Computed values

* TaMo3As4 (Cmc21): r2SCAN meta-GGA volume 16.7 Å³/atom
* AlAs$_2$Ga$_2$Sb (Imm2, orthorhombic): DFT-LDA volume 24.1 Å³/atom
* HfNTi (Cmmm, orthorhombic), -1% biaxial strain parallel to (010): PET-OMat-S (machine-learned potential) volume 13.8 Å³/atom
* hexagonal-diamond germanium (P6$_3$/mmc, hexagonal): vdW-DF-cx volume 23.9 Å³/atom [measured: Ge (Fd-3m): volume 22.63 Å³/atom (298 K, diffraction)]
* SrFeSO2 (P4/mmm): DFT (PBE) volume 14.7 Å³/atom
* Al$_3$As$_5$Ga$_3$Sb (P3m1, trigonal): PET-OMat-S (machine-learned potential) volume 24.7 Å³/atom
* ordered Ge$_{0.25}$Si$_{0.75}$O$_2$ (P2/m, monoclinic): r2SCAN meta-GGA volume 8.2 Å³/atom
* fluorite-type MgF2 (Fm-3m): DFT (PBEsol) volume 9.9 Å³/atom [measured: MgF2 (P42/mnm): volume 10.73 Å³/atom (diffraction)]
* bcc Fe (Im-3m), at 4 GPa: DFT (PBE) volume 11.2 Å³/atom [measured: Fe (Im-3m) at ambient pressure: volume 11.70 Å³/atom (8 K, diffraction)]
* BiInNiZn (P3m1, trigonal), +0.5% biaxial strain parallel to (0001): DFT-LDA volume 19.4 Å³/atom
* Fe3SnC (Pm-3m): r2SCAN meta-GGA volume 11.0 Å³/atom
* Sc2AlAs3 (P-6m2): DFT-LDA volume 19.3 Å³/atom
* B1 germanium carbide, +3% biaxial strain parallel to (001): PET-OMat-S (machine-learned potential) volume 10.9 Å³/atom
* C$_3$Ge$_2$Sn$_5$ (P3m1, trigonal): PET-MAD-S 1.6 (machine-learned potential) volume 21.0 Å³/atom
* ordered Zr$_{0.5}$Ti$_{0.5}$Se$_2$ (I-4m2, tetragonal), +4.5% biaxial strain parallel to (001): PET-OMat-S (machine-learned potential) volume 26.8 Å³/atom [measured: unstrained Zr0.5Ti0.5Se2 (P2/m): volume 23.13 Å³/atom (diffraction)]
* HfTi2SiO8 (Pm), +1.5% uniaxial strain along [010]: DFT (PBEsol) volume 10.3 Å³/atom